Calculated properties

| Crystal | Space group | System | Functional | Remark | Result | experimental value |
|---|---|---|---|---|---|---|
| Cu₂CdSnO₄ | P3̄m1, No. 164 | +0.75% biaxial strain in the (0001) plane | PW91 | - | net magnetization 0.00 Bohr magnetons per atom | - |
| TiAl₂ | Cmmm, No. 65 | -1% uniaxial strain along [010] | EAM (force field) | - | average volume per atom 16.6 Å³ per atom | unstrained TiAl2 (Cmmm): volume 16.09 Å³/atom (diffraction) |
| Mg2In2O5 | P63/mmc | - | rSCAN | - | m_e* 0.27 m_e | - |
| KH₂PO₃Te | Cm, No. 8 | +2.4% uniaxial strain along [010] | PET-MAD-S 1.6 (machine-learned potential) | - | E_strain 1.090 meV/atom; uniaxial normal stress (compression negative) 0.875 GPa | - |
| CaAgGe | P6̄2m, No. 189 | +1.5% biaxial strain in the (0001) plane | SevenNet-l3i5 (machine-learned potential) | - | E_strain 1.738 meV/atom; direction-averaged in-plane stress σ_ip (positive for tension) 0.818 GPa | - |
| zinc-blende CdS | F-43m | - | TPSS | - | theoretical bandgap 1.23 eV | band gap 2.5 eV (cubic, 298 K) |
| ReAg₂Cl₆ | R3̄, No. 148 | - | r2SCAN+rVV10 | not the ground state; doubtful | m_e* 1.34 m_e | - |
| Hf₄WN₅ | I4/mmm, No. 139 | - | PBEsol | doubtful | mean density of states in a window of roughly ±0.2 eV centred on E_F 0.346 states/eV per atom | - |
| Ga₅AlN₆ | Cm, No. 8 | - | HSE06@PBE | - | theoretical bandgap 3.56 eV | - |
| ordered Mg₀.₅Hg₀.₅Se₀.₅Te₀.₅ | R3m, No. 160 | - | PBEsol | - | a-axis length 4.436 Å; cell length c 43.38 Å; density ρ 5.815 g/cm^3; average nearest-neighbor distance 2.691 Å | - |
| InAl₂As₂Sb | Imm2, No. 44 | -3% uniaxial strain along [001] | PBEsol | - | average volume per atom 26.3 Å³ per atom | - |
| cubic perovskite CsPbBr₃ | - | - | GW (G₀W₀@PBE) | - | theoretical lowest direct bandgap 2.722 eV | - |
| Ir2ZnB2 | I4/mmm | -3.6% biaxial strain in the (001) plane | WC | - | average volume per atom 10.8 Å³ per atom | unstrained Ir2ZnB2 (I4/mmm): volume 11.08 Å³/atom (diffraction) |
| Mn4NiZn5 | Cmmm | +1% biaxial strain in the (001) plane | PBEsol | - | a-axis length 4.165 Å; b 20.79 Å; cell length c 2.872 Å; density ρ 8.083 g/cm^3; average nearest-neighbor distance 2.505 Å; minimum distance from Mn to its nearest neighbors 2.533 Å | - |
| FeCr2O4 | Fd-3m | -2% uniaxial strain along [110] | PBEsol | - | net magnetization 0.28 Bohr magnetons per atom | unstrained FeCr2O4 (spinel, Fd-3m): saturation moment per atom 0.12 μB |
| AlAsO₄ | I4̄, No. 82 | - | PBEsol | - | lowest zone-centre optic mode frequency (negative when imaginary) 135.2 cm^-1; mean electronic dielectric constant ε_∞ 2.438; directionally averaged long-wavelength refractive index 1.562; n_e − n_o 0.010 | AlAsO4 (trigonal, P3121): refractive index 1.596 (at 589.6 nm) |
| cubic PbTiO₃ | Pm3̄m, No. 221 | started as Pm-3m | GW (G₀W₀@PBE) | - | theoretical lowest direct bandgap 2.828 eV | - |
| La3InSi | Pm-3m | - | PET-OMat-S (machine-learned potential) | without LO-TO splitting | highest-frequency Γ mode without LO–TO splitting 270 cm^-1 | - |
| Al₃As₂Sb | P3m1, No. 156 | on the lattice of Ga3As2Sb | PBE | - | bulk elastic modulus 58 GPa | - |
| AsTaO₄ | Cmmm, No. 65 | at 1.5 GPa | PET-OMAD-S+D3(BJ) (machine-learned potential) | - | average volume per atom 11.8 Å³ per atom | - |
| Na₃CuV₃O₈ | P1̄, No. 2 | - | PBE+U | - | formation enthalpy -2.12 eV per atom | - |
| HfSi₃C₂Ge₂ | Pm, No. 6 | - | r2SCAN | - | formation enthalpy 0.06 eV per atom | - |
| ordered Ga₀.₇₅Al₀.₂₅As | Pmm2, No. 25 | +3% uniaxial strain along [100] | GFN1-xTB (tight binding) | - | E_strain 4.406 meV/atom; uniaxial normal stress (compression negative) 2.016 GPa | - |
| PbCaFe₂O₆ | P4/mmm, No. 123 | - | SevenNet-l3i5 (machine-learned potential) | - | lowest zone-centre optic mode frequency (negative when imaginary) -86.68 cm^-1 | - |